At the DFT (PBE) level, GeSi2N4 (space group Pm) (-2.25% biaxial strain in the (010) plane) shows a calculated E<sub>g</sub> (direct) of 3.815 eV.
At the HSE06@PBE level, rhombohedral GeHfMg<sub>2</sub>O<sub>6</sub> (space group R3) (ε<sub>biax</sub> = +2.25% in the (0001) plane, all other strains zero) shows a calculated E<sub>g</sub> (direct) of 4.962 eV.
According to PW91, rhombohedral BiGa<sub>2</sub>O<sub>6</sub>Sc (space group R3) has a calculated E<sub>g</sub> (direct) of 3.191 eV.
At the HSE06@PBE level, tetragonal MgO<sub>6</sub>Sn<sub>5</sub> (space group P4mm) (ε<sub>biax</sub> = +3% in the (001) plane, all other strains zero) shows a calculated E<sub>g</sub> (direct) of 2.203 eV.
According to DFT (PBEsol), BaHF (space group F-43m) has a calculated E<sub>g</sub> (direct) of 3.710 eV.
At the B3LYP level, wurtzite MgO (space group P63mc) (on the lattice of ZnO) shows a calculated E<sub>g</sub> (direct) of 5.806 eV. In experiments on unstrained MgO (Fm-3m), the band gap is 7.8 eV (direct).
According to DFT (PBEsol), monoclinic MgO<sub>6</sub>Zn<sub>5</sub> (space group Cm) has a calculated E<sub>g</sub> (direct) of 1.041 eV.
According to r2SCAN meta-GGA, monoclinic MgO<sub>4</sub>Zn<sub>3</sub> (space group Pm) (external pressure of 2 GPa) has a calculated E<sub>g</sub> (direct) of 1.744 eV. When MgO4Zn3 (alloy, P63mc) is measured, the band gap is 3.83 eV (film, optical absorption).
According to r²SCAN+rVV10, monoclinic Al<sub>2</sub>NbO<sub>8</sub>Ta (space group P2) has a calculated E<sub>g</sub> (direct) of 3.992 eV.
According to r²SCAN0, monoclinic AsIn<sub>2</sub>P (space group Pm) (+1% isotropic strain within the (001) plane) has a calculated E<sub>g</sub> (direct) of 1.658 eV.
According to HSE06 hybrid DFT, wurtzite SeZn has a calculated E<sub>g</sub> (direct) of 2.767 eV. In experiments on it, the band gap is 2.8 eV (wurtzite, 300 K, direct).
According to r²SCAN0, LaY3N4 (space group Cmmm) has a calculated E<sub>g</sub> (direct) of 2.040 eV.